BLYP run on Ga5Al2Sb7 in I-4m2 finished: computed largest energy gap near the Fermi level = 0.244 eV, computed occupied-unoccupied gap = 0.244 eV
DFT (PBEsol) run on AgAuCl4, Mg substituting for Ag in a sheet, 1 in 6 finished: computed largest energy gap near the Fermi level = 0.753 eV, computed occupied-unoccupied gap = 0.000 eV
hybrid DFT (HSE06) run on orthorhombic SnSr₂S₃Se in Ama2, neutral selenium monovacancy, periodic cell with 28 atoms finished: computed largest energy gap near the Fermi level = 2.470 eV, computed occupied-unoccupied gap = 2.470 eV
TASK run on orthorhombic CaNaClBr₂ in Cmcm, neutral sodium on the calcium site, periodic cell with 30 atoms finished: computed largest energy gap near the Fermi level = 6.300 eV, computed occupied-unoccupied gap = 0.000 eV
HISS run on W3MoS3Se5 in Pm, Fe substituting for Mo, 1 in 4 finished: computed largest energy gap near the Fermi level = 0.752 eV, computed occupied-unoccupied gap = 0.752 eV, total magnetization of the cell = 2 μ_B, largest on-site spin moment = 2.573 μ_B
hybrid DFT (HSE06) run on orthorhombic potassium metatitanate in Cmcm, zirconium incorporated on the titanium sublattice, substitution level 1/6 finished: computed largest energy gap near the Fermi level = 5.324 eV, computed occupied-unoccupied gap = 5.324 eV
HISS run on Sc2Mn2O7 in Fd-3m finished: computed largest energy gap near the Fermi level = 3.469 eV, computed occupied-unoccupied gap = 3.469 eV, largest on-site spin moment = 2.815 μ_B
hybrid DFT (HSE06) run on tetragonal Er₂Ba₃O₅Cl₂ in I4/mmm, neutral barium monovacancy (12-fold site), periodic cell with 24 atoms finished: computed largest energy gap near the Fermi level = 4.005 eV, computed occupied-unoccupied gap = 0.334 eV, total magnetization of the cell = 14 μ_B, largest on-site spin moment = 3.114 μ_B
DFT (r2SCAN) run on cubic WPbO₄ (tungsten lead oxide) in P2₁3, bismuth incorporated on the tungsten sublattice, substitution level 1/4 finished: computed largest energy gap near the Fermi level = 1.846 eV, computed occupied-unoccupied gap = 0.000 eV; vs observed: undoped WPbO4 (I41/a): optical gap 4.3 eV (exciton peak from polarized reflectivity)
N12-SX run on monoclinic Cd₇MgSe₆Te₂ in C2, neutral cadmium on the tellurium site, periodic cell with 32 atoms finished: computed largest energy gap near the Fermi level = 1.268 eV, computed occupied-unoccupied gap = 1.268 eV
DFT (r2SCAN) run on monoclinic GaInPSb in Cm, neutral gallium monovacancy (next to 3 P and 1 Sb), periodic cell with 36 atoms finished: computed largest energy gap near the Fermi level = 0.463 eV, computed occupied-unoccupied gap = 0.000 eV
r2SCAN+D3(BJ) run on Sb2SeTe2 in P-1, neutral Te vacancy (site 1 of 3), 30-atom cell finished: computed largest energy gap near the Fermi level = 0.223 eV, computed occupied-unoccupied gap = 0.223 eV; vs observed: undoped Sb2SeTe2 (alloy, R-3m): band gap 0.38 eV (4.2 K, infrared transmission)
DFT (PBEsol) run on Rb2GeCl4Br2 in I4/mmm, Te substituting for Cl, 1 in 16 (remark: doubtful) finished: computed largest energy gap near the Fermi level = 0.395 eV
DFT (PBEsol) run on InAl2N3 in R3, neutral N vacancy (site 4 of 4), 24-atom cell finished: computed largest energy gap near the Fermi level = 2.169 eV, computed occupied-unoccupied gap = 0.000 eV
hybrid DFT (HSE06) run on rhombohedral CdZnTe₂ (cadmium zinc telluride) in R3m finished: computed largest energy gap near the Fermi level = 1.742 eV, computed occupied-unoccupied gap = 1.742 eV
DD-r2SCANH run on tetragonal MgLi₂GeTe₄ in I-4 finished: computed largest energy gap near the Fermi level = 2.279 eV, computed occupied-unoccupied gap = 2.279 eV
DD-RSH-CAM run on MgLa2PtO6 in P21/c finished: computed largest energy gap near the Fermi level = 5.282 eV, computed occupied-unoccupied gap = 5.282 eV
hybrid DFT (HSE06) run on Ra2FeTaO6 in Fm-3m, neutral Fe vacancy, 40-atom cell (remark: not the ground state; doubtful: the moment doesn't fit the electron count, so bands are partly filled on this k-mesh) finished: computed largest energy gap near the Fermi level = 1.782 eV, computed occupied-unoccupied gap = 0.000 eV, total magnetization of the cell = 17 μ_B, largest on-site spin moment = 4.197 μ_B
hybrid DFT (HSE06) run on rhombohedral Al₄InP₄As in R3m, neutral indium on the aluminum site (site 2 of 4), periodic cell with 40 atoms finished: computed largest energy gap near the Fermi level = 1.935 eV, computed occupied-unoccupied gap = 1.935 eV
DFT (PBEsol) run on chalcopyrite copper gallium sulfide finished: computed largest energy gap near the Fermi level = 0.710 eV, computed occupied-unoccupied gap = 0.710 eV; vs observed: band gap 2.5 eV (chalcopyrite, 298 K)
DFT (PBEsol) run on orthorhombic Zn₃CdSe₂Te₂ in Pmm2, neutral cadmium monovacancy, periodic cell with 32 atoms finished: computed largest energy gap near the Fermi level = 0.802 eV
GLLB-SC run on cubic MgZrIrAl intermetallic in F-43m, gallium incorporated on the aluminum sublattice, 25% Ga substitution finished: computed largest energy gap near the Fermi level = 1.422 eV, computed occupied-unoccupied gap = 1.422 eV
DD-RSH-CAM run on orthorhombic Sr₃CaS₄ (strontium calcium sulfide) in Cmmm finished: computed largest energy gap near the Fermi level = 4.210 eV, computed occupied-unoccupied gap = 4.210 eV
hybrid DFT (HSE06) run on orthorhombic Si₆C₅Ge in C222, neutral germanium on the silicon site (3-fold site), periodic cell with 72 atoms finished: computed largest energy gap near the Fermi level = 0.907 eV, computed occupied-unoccupied gap = 0.907 eV